First-principles data

LDA predicts that tantalum molybdenum sulfide (TaMoS4) [P-3m1, No. 164] has a DOS within ~0.4 eV of EF of 0.323 states/eV per atom.
r2SCAN gives a (110) slab of Ta-W-Mo compound Ta2W2Mo3 [C2/m, No. 12] (4.4 Å film) a workfunction of 4.4 eV.
PBE predicts that the (101) surface of Sr2Cu6P5 [I4/mmm] (8.1 Å film) (remark: doubtful) has a DOS within ~0.2 eV of EF of 0.266 states/eV per atom.
r2SCAN gives a (110) slab of Li2ClF [P4/mmm, No. 123] (16.5 Å film) a calculated smallest direct gap of 7.115 eV.
PBE gives a (0001) slab of hexagonal close-packed lithium (7.6 Å film) a DOS within ~0.2 eV of EF of 0.529 states/eV per atom.
PBE predicts that a (11-20) slab of rubidium scandium oxide (RbScO2) [R-3m, No. 166] (6.4 Å film) (remark: doubtful: it includes the strain energy of another functional's geometry) has a surface energy γ of 0.6 J m-2.
r2SCAN gives a neutral phosphorus self-interstitial (P_i) in Ga4P3As [Amm2, No. 38] (32-atom cell) a maximum host-atom displacement of 0.782 angstrom.
LDA gives a (100) slab of hafnium cobalt nickel silicide (HfCoNiSi2) [I-4m2, No. 119] (7.4 Å film) a DOS within ~0.2 eV of EF of 0.757 states/eV per atom.
PBEsol gives Pt8GeSi7 [Pm, No. 6] a cell parameter a of 5.608 angstrom, a unit-cell parameter b of 7.239 angstrom, a lattice parameter c of 5.934 angstrom and a conventional-cell β of 90.09 °.
PBEsol predicts that a sheet of arsenic triselenide (As2Se3) has an electron affinity (EA) of 4.6 eV.
PBEsol gives a (100) slab of Co-Pd compound Co3Pd [Imm2, No. 44] (7.7 Å film) a surface energy γ of 2.5 J m-2.
r²SCAN+D3(BJ) gives a (0001) slab of 2H-silver (9.5 Å film) a DOS within ~0.2 eV of EF of 0.282 states/eV per atom.
r²SCAN+D3(BJ) gives a neutral selenium-on-tin antisite (Se_Sn) (site 3 of 4) in Sn4S7Se [P1, No. 1] (24-atom cell, from the pure elements) a formation enthalpy of 2.7 eV.
HSE06@PBE predicts that 2H-MoTe2 [P63/mmc] has a calculated smallest direct gap of 1.528 eV. Measurements on MoTe2 (P63/mmc) find a smallest direct gap of 1.03 eV (room-temperature photoluminescence).
LDA gives a sheet of Bi2Br3I3 [Cm, No. 8] (2 layers) an average electron effective mass of 0.39 mₑ.
PBE predicts that a neutral missing cadmium atom (V_Cd) in BeCdSi2P4 [I-4, No. 82] (32-atom cell) has a mean outward displacement of first-shell atoms from the defect site of -0.116 angstrom and a maximum host-atom displacement of 0.130 angstrom.